We ran DFT-PBE on WTiO₄ (Cmmm, No. 65) and found that its enthalpy of formation is -2.43 eV/atom.
When zinc telluride (ZnTe) (P6₃/mmc, No. 194) is calculated with DFT-PBEsol, the enthalpy of formation is -0.14 eV/atom. In the lab, ZnTe (F-43m) shows a formation enthalpy of -119 kJ/mol (at 298 K).
We ran DFT (r2SCAN) on InTlBi₂ (P3m1, No. 156) and found that its enthalpy of formation is 0.07 eV/atom.
When CuGeO₂ (P4/nmm, No. 129) is calculated with rVV10, the enthalpy of formation is -0.87 eV/atom.
When MgSiO3 (R3c) is calculated with DFT-PBE (remark: doubtful: it includes the strain energy of another functional's geometry), the enthalpy of formation is -2.60 eV/atom. Experiment gives MgSiO3 (I) a formation enthalpy of -1548.9 kJ/mol (298.15 K, HF solution calorimetry).
When Fe₂AlB₂ MAB phase is calculated with MACE-MPA-0 (machine-learned potential), the enthalpy of formation is -0.43 eV/atom.
When InAlN2 (I-42d) is calculated with DFT-PBE, the enthalpy of formation is -0.62 eV/atom.
When LiAlNb₂O₆ (Pmm2, No. 25) is calculated with DFT (r2SCAN), the enthalpy of formation is -2.62 eV/atom.
We ran LAK on MgZnSe₂ (P3m1, No. 156) (remark: doubtful: it includes the strain energy of another functional's geometry) and found that its enthalpy of formation is -1.16 eV/atom.
When Th₃Si₂ (P4/mbm, No. 127) is calculated with DFT-PBEsol, the enthalpy of formation is -0.69 eV/atom. Experimentally, it has a formation enthalpy of -284.9 kJ/mol (tetragonal, 298 K).
When NdAu2Sn2 (I4/mmm) is calculated with MACE-MPA-0 (machine-learned potential), the enthalpy of formation is -0.48 eV/atom.
We ran r²SCAN+rVV10 on Au₄InGa (C2, No. 5) (remark: doubtful: it includes the strain energy of another functional's geometry) and found that its enthalpy of formation is -0.14 eV/atom.